DFT results

When MoO9W2 [P-3m1] (+1.5% [0001] uniaxial strain) is calculated with SevenNet-l3i5 (machine-learned potential), the volume per atom is 14 Å³/atom.
We ran DFT (PBEsol) on O6Pb2SnTi [R3m] and found that its volume per atom is 13 Å³/atom.
When CdGe3Mg2O6 [Cm] is calculated with DFT (PBEsol), the volume per atom is 14 Å³/atom.
When MoNbO9W [P4mm] is calculated with DFT (PBEsol), the volume per atom is 14 Å³/atom.
We ran PBE+D3(BJ) on Mo2S7SeW2 [Cm] and found that its volume per atom is 18 Å³/atom.
We ran DFT (PBEsol) on TaAg3 [Pm-3m] and found that its volume per atom is 17 Å³/atom.
We ran DFT (r2SCAN) on indium monosulfide [Pnma] and found that its volume per atom is 23 Å³/atom. Measurements on it find a volume of 23.28 Å³/atom (diffraction).
When K2Hg3Sn2S8 [C2] is calculated with PET-OMat-S (machine-learned potential), the volume per atom is 30 Å³/atom. Measurements on K2Hg3Sn2S8 (Aea2) find a volume of 27.20 Å³/atom (293 K, diffraction).
When FePdRhSn [F-43m] (under 15 GPa) is calculated with DFT (PBE), the volume per atom is 15 Å³/atom.
When HfO6Pb2Sn [P4/mmm] (under 5 GPa) is calculated with DFT (LDA), the volume per atom is 13 Å³/atom.
We ran EAM (force field) on silver [Fm-3m] and found that its volume per atom is 17 Å³/atom. In experiments on Ag (Fm-3m), the volume is 17.05 Å³/atom (293 K, diffraction).
We ran DFT (PBE) on ScVSi2 [Pmn21] (-1% biaxial strain in the (001) plane) and found that its volume per atom is 15 Å³/atom.
When CeZr3 [Pm-3m] is calculated with revPBE, the volume per atom is 25 Å³/atom.
We ran PET-OMat-S (machine-learned potential) on AlNb [P4/mmm] and found that its volume per atom is 17 Å³/atom.
When Au3Be4Mg [R3] is calculated with MACE-MPA-0 (machine-learned potential), the volume per atom is 13 Å³/atom.
When O8Ta2TiY [C2] is calculated with DFT (PBE), the volume per atom is 12 Å³/atom.
When CdH2O2 [P3m1] is calculated with SevenNet-0+D3(BJ) (machine-learned potential), the volume per atom is 11 Å³/atom. In the lab, CdH2O2 (Cm) shows a volume of 9.85 Å³/atom (diffraction).
We ran DFT (PBEsol) on zincblende zinc selenide [F-43m] (-2% (001) biaxial strain) and found that its volume per atom is 22 Å³/atom. In experiments on unstrained ZnSe (F-43m), the volume is 22.55 Å³/atom (diffraction).
When La4LuSc3Si4 [C2/m] (-0.5% [001] uniaxial strain) is calculated with DFT (PBEsol), the volume per atom is 25 Å³/atom.
When Si4W3Zr2 [C2/m] is calculated with DFT (r2SCAN), the volume per atom is 16 Å³/atom.
We ran PET-OMAD-S (machine-learned potential) on Ni3Pd2PtSi3 [Amm2] and found that its volume per atom is 12 Å³/atom.
When orthorhombic tridymite (silica) [C2221] (-0.75% [100] uniaxial strain) is calculated with WC, the volume per atom is 14 Å³/atom. When unstrained SiO2 (C2221) is measured, the volume is 15.08 Å³/atom (diffraction).
When ordered Ge0.5Si0.5O2 [Cmmm] (+2% [001] uniaxial strain) is calculated with PET-OMat-S (machine-learned potential), the volume per atom is 9 Å³/atom.
We ran MACE-MPA-0 (machine-learned potential) on NaGe2N3 [Cmc21] (-1.5% uniaxial strain along [010]) and found that its volume per atom is 13 Å³/atom.